{"compound": "Pb2SSe", "space_group": "Pmmm", "system": "neutral Se vacancy, under +0.75% of biaxial strain in the (100) plane ({110} on the underlying cubic axes), 32-atom cell, from the pure elements", "method": "MACE-MPA-0 (machine-learned potential)", "formation energy [eV]": 2.17}
{"compound": "GeSi₇", "space_group": "I4̄2m", "system": "V_Ge⁰ defect, 32-atom supercell, Ge-rich conditions", "method": "PET-OMAD-S (machine-learned potential)", "formation energy [eV]": 3.36}
{"compound": "MgB₂TiO₆", "space_group": "R3̄", "system": "Cu_Mg defect, x_Cu = 14.3%", "method": "GGA-PBEsol", "M_tot per cell [μ_B]": 0.998, "largest atomic spin magnetic moment [μ_B]": 0.638}
{"compound": "ScNbSe4", "space_group": "P2/m", "system": "sheet, 1 layer", "method": "rVV10", "density of states within about 0.2 eV of the Fermi energy [states/eV per atom]": 0.151}
{"compound": "ScMnAu₄ (010)", "space_group": "C2/m", "system": "film 5.4 angstroms in thickness", "method": "GGA-PBE", "mean NN distance [Å]": 2.771, "vertical distance between the film's topmost and bottommost nuclei [Å]": 3.542, "minimum atomic pair distance r_min [Å]": 2.733}
{"compound": "InBP2", "space_group": "R3m", "system": "(11-20) surface, 7.3 Å film", "method": "GGA-PBEsol", "specific surface energy [J m⁻²]": 0.24}
{"compound": "AlBP2", "space_group": "P3m1", "system": "(11-20) surface, 7.0 Å film", "method": "GGA-PBEsol", "VBM depth below vacuum [eV]": 5.24}
{"compound": "TaSTe", "space_group": "R3m", "method": "MACE-MPA-0 (machine-learned potential)", "remark": "doubtful: it includes the strain energy of another functional's geometry", "ΔHf [eV/atom]": -0.65}
{"compound": "Y₂AsPO₈", "space_group": "I4̄m2", "method": "GGA-PBEsol", "electron effective mass m* [mₑ]": 0.64}
{"compound": "Ge3C", "space_group": "P3m1", "method": "vdW-DF-cx", "density of states within about 0.2 eV of the Fermi energy [states/eV per atom]": 0.122}
{"compound": "Sc7AlN8", "space_group": "C2/m", "system": "O substituting for N (site 2 of 4), 1 in 16", "method": "GGA-PBEsol", "calculated E_gap (HOMO-LUMO) [eV]": 0.000}
{"compound": "BiTaO₄", "space_group": "Cmmm", "method": "r²SCAN", "calculated energy band gap [eV]": 2.17, "lab value": "BiTaO4 (phase not stated): band gap 2.7 eV"}
{"compound": "Y₃TaO₇", "space_group": "Cmcm", "method": "GGA-PBEsol", "ΔHf [eV/atom]": -3.51}
{"compound": "Mg₃S₂Se", "space_group": "P3m1", "system": "Bi_S defect (site 2 of 2), 1 in every 8 substituted", "method": "PW91", "remark": "doubtful: the moment doesn't fit the electron count, so bands are partly filled on this k-mesh", "M_tot per cell [μ_B]": 0.778, "largest atomic spin magnetic moment [μ_B]": 0.439}
{"compound": "TiMo", "space_group": "Cmmm", "system": "(100) surface, 7.9 Å film", "method": "r²SCAN", "work function Φ [eV]": 3.62}
{"compound": "stishovite (SiO₂)", "space_group": "P4₂/mnm", "system": "(100) surface plane, film 10.5 angstroms in thickness", "method": "RPBE", "specific surface energy [J m⁻²]": 0.89, "lab value": "SiO2 (phase not stated): mean surface energy 0.287 J/m² (surface free energy in vacuo)"}
{"compound": "Sb₂Se₃", "space_group": "Pnma", "method": "PBE+D3(BJ)", "unit cell dimension a [Å]": 11.68, "b-axis length [Å]": 3.992, "c [Å]": 11.32, "mass per unit volume [g cm⁻³]": 6.043, "mean NN distance [Å]": 2.691, "mean layer spacing [Å]": 5.841, "lab value": "a = 11.77, b = 3.962, c = 11.62 Å (diffraction, on the paper's own axes), density 5.81 g/cm³ (orthorhombic, 298 K)"}
{"compound": "wurtzite InP", "space_group": "P63mc", "system": "(10-10) surface, 7.1 Å film", "method": "LDA", "specific surface energy [J m⁻²]": 0.67, "lab value": "InP (F-43m): surface energy 0.86 J/m² (single crystal, (110) face, indentation bend fracture)"}
{"compound": "CdZn₂O₃ (010)", "space_group": "Imm2", "system": "film 5.1 angstroms in thickness", "method": "SevenNet-0 (machine-learned potential)", "specific surface energy [J m⁻²]": 0.81}
{"compound": "SnGeSe2", "space_group": "R3m", "system": "(11-20) surface, 6.2 Å film", "method": "HSE06@PBE", "calculated lowest direct bandgap [eV]": 1.479}
{"compound": "Hf3S4Se2", "system": "Zr substituting for Hf (next to 5 S and 1 Se) in a sheet, 1 in 9", "method": "HSE06@PBE", "VBM depth below vacuum [eV]": 6.29}
{"compound": "β-KBiS₂ (112̄0)", "system": "film 8.2 angstroms in thickness", "method": "GGA-PBEsol", "EA [eV]": 2.45}
{"compound": "MgY₂NiCu", "space_group": "Cmmm", "method": "GGA-PBE", "ΔHf [eV/atom]": -0.33}
{"compound": "ZrSnGeSiO₈", "space_group": "Pm", "method": "r²SCAN", "calculated largest spacing between adjacent energy levels near the Fermi level [eV]": 2.486, "calculated E_gap (HOMO-LUMO) [eV]": 2.486}
{"compound": "Y₂Pd₂Pb (100)", "space_group": "P4/mbm", "system": "film 11.6 angstroms in thickness", "method": "PET-OMAD-S (machine-learned potential)", "specific surface energy [J m⁻²]": 1.16}
{"compound": "Si₅GeN₈", "space_group": "Pm", "method": "HSE06@PBE", "calculated largest spacing between adjacent energy levels near the Fermi level [eV]": 5.503, "calculated E_gap (HOMO-LUMO) [eV]": 5.503}
{"compound": "YSc6InN8", "space_group": "Cmmm", "system": "neutral Sc vacancy (site 2 of 2), 32-atom cell, from the pure elements", "method": "GGA-PBE", "formation energy [eV]": 9.22}
{"compound": "L12 ScAl₃ (111)", "system": "film 11.8 angstroms in thickness", "method": "r²SCAN", "remark": "doubtful: it includes the strain energy of another functional's geometry", "specific surface energy [J m⁻²]": 1.35}
{"compound": "W₃MoS₅Te₂Se", "space_group": "Pm", "method": "rev-vdW-DF2", "Se–neighbour distance averaged over the 3 closest atoms [Å]": 2.547, "Te–neighbour distance averaged over the 3 closest atoms [Å]": 2.727}
{"compound": "diamond cubic Si", "space_group": "Fd-3m", "system": "neutral F interstitial, 32-atom cell, from the pure elements", "method": "PBE+D2", "remark": "doubtful: it includes the strain energy of another functional's geometry", "formation energy [eV]": -1.57}
{"compound": "WGeSi", "space_group": "I4mm", "method": "GGA-PBEsol", "density of states within about 0.2 eV of the Fermi energy [states/eV per atom]": 0.158, "Fermi velocity averaged over the Fermi surface [10⁵ m/s]": 5.013, "isotropic shear modulus μ (Hill approximation) [GPa]": 167.5, "VRH Young's modulus [GPa]": 397.9, "elastic constant C11 [GPa]": 385.6, "elastic constant C12 [GPa]": 137.2}
{"compound": "HfZrO4", "space_group": "P-421m", "system": "neutral Hf-on-Zr antisite, 24-atom cell, from the pure elements", "method": "r²SCAN", "remark": "doubtful: it includes the strain energy of another functional's geometry", "formation energy [eV]": -0.24}